First-principles data

Al1 As2 B1 [R3m] by r2SCAN+D3(BJ) -> V/N 18.1 Å³ per atom
ordered W0.125Mo0.875N [Cm], +3% biaxial strain in the (010) plane by r²SCAN -> V/N 10.6 Å³ per atom
Cd1 Pb2 Se1 Te2 [I4mm], +2% biaxial strain in the (001) plane by PBE -> elastic strain energy 6.894 meV atom⁻¹, mean in-plane stress σ_∥ (positive = tensile) 1.725 GPa
NaLuAg8Sb4 [C2/m] by PET-OMAD-S (machine-learned potential) -> K_0 66 GPa
ordered Ga1.5Al0.5BN3 [Cm], at 8 GPa by PBEsol -> V/N 9.0 Å³ per atom
Au1 Bi1 Cr2 O6 [R3] by PBE+U -> V/N 12.2 Å³ per atom
alpha-CsCl [Pm-3m], +0.5% biaxial strain in the (001) plane by PBE -> static dielectric constant ε_0 10.3; vs experiment: unstrained CsCl (Pm-3m): static permittivity 7.2
ordered TiSi0.5Ge0.5 [Pmma] by PW91 -> V/N 17.6 Å³ per atom
Mg2GaVP4 [I-4], +2% biaxial strain in the (100) plane, other dimensions held by r2SCAN+D3(BJ)-ATM -> elastic strain energy 8.032 meV atom⁻¹, mean in-plane stress σ_∥ (positive = tensile) 2.844 GPa
S1 Se5 Zn6 [P3m1] by PBE -> V/N 23.1 Å³ per atom
TiMo [Cmmm], +3.38% shear strain between [100] and [010] by WC -> DOS near E_F (about ±0.2 eV) 1.139 states/eV per atom, average v_F 4.620 10⁵ m/s
ordered GeS0.5Se0.5, 2D form, +1.5% biaxial strain in its plane by HSE06 -> calculated minimum direct energy gap 1.649 eV
hexagonal GeSb4Te7, +3% biaxial strain in the (0001) plane by rev-vdW-DF2 (remark: doubtful: the gap is so narrow that the bands may be crossed or inverted) -> calculated minimum direct energy gap 0.023 eV
Pb1 Se5 Zn4 [I4/mmm], at 4.5 GPa by vdW-DF2 (remark: doubtful) -> DOS near E_F (about ±0.2 eV) 0.167 states/eV per atom
ordered Ga0.5Al0.5P0.5Sb0.5 [Pmm2] by optB88-vdW -> K_0 60 GPa
Ge1 Se1 Sn2 Te2 [P-3m1], -0.8% biaxial strain in the (0001) plane by BLYP (remark: doubtful) -> elastic strain energy 0.927 meV atom⁻¹
Fe1 Mn1 Ni1 Pt1 [Pmmm] by r2SCAN+rVV10 -> DOS near E_F (about ±0.4 eV) 0.618 states/eV per atom, maximum local spin moment 3.638 Bohr magnetons
Zn3STe2 [C222] by AM05 -> calculated band-gap energy 1.10 eV
Mn1 O6 Sn1 Sr2 [I4/m] by PBEsol -> magnetic moment 0.30 Bohr magnetons per atom
SnSi3 [P3m1] by MS2 -> calculated minimum direct energy gap 0.668 eV
Bi1 Na1 O2 [C2/c] by PET-OMAD-S (machine-learned potential) (remark: without LO-TO splitting) -> highest Γ-point phonon frequency 445 1/cm
rhombohedral CsGeCl3 [R3m] by GW (G0W0@LDA) -> calculated band-gap energy 3.70 eV
Ba2N [R-3m] by PBE -> lattice constant a 4.024 Å, lattice constant c 22.73 Å, ρ_calc 4.511 g/cm^3, average nearest-neighbor distance 2.760 Å, min. Ba–1NN distance 2.760 Å, longest Ba bond length in the first coordination shell 2.760 Å; vs experiment: a = 4.029, c = 22.425 Å (293 K, diffraction)
N1 Ta4 [Pm-3m] by SevenNet-0 (machine-learned potential) -> V/N 16.1 Å³ per atom
Ni1 Pd1 Pt1 Ru3 [Pmm2], +2% biaxial strain in the (001) plane by rSCAN -> DOS near E_F (about ±0.2 eV) 1.474 states/eV per atom
Cd3 Se1 Te2 [I4/mmm] by PBEsol -> V/N 25.6 Å³ per atom
Ge1 K1 La1 O4 [P4/nmm] by mBJ -> average electron effective mass 0.47 mₑ
ordered Mg0.5Zn0.5O [Cmmm], +1.6% biaxial strain in the (001) plane by PET-OMAD-S (machine-learned potential) (remark: without LO-TO splitting) -> highest Γ-point phonon frequency 574 1/cm
half-Heusler TiNiSn [F-43m] by SevenNet-0+D3(BJ) (machine-learned potential) (remark: without LO-TO splitting) -> highest Γ-point phonon frequency 205 1/cm; vs experiment: highest zone-centre phonon 255 cm⁻¹ (Raman spectroscopy)
ordered W0.5Mo0.5O2 [Cm] by PET-OMat-S+D3(BJ) (machine-learned potential) -> V/N 11.6 Å³ per atom
GaAlN2 [P3m1] by PBE+D3(BJ) -> hole conductivity effective mass (directional harmonic mean) 0.692 mₑ
Mg2 O7 Zn5 [Cm] by SevenNet-0 (machine-learned potential) -> V/N 12.4 Å³ per atom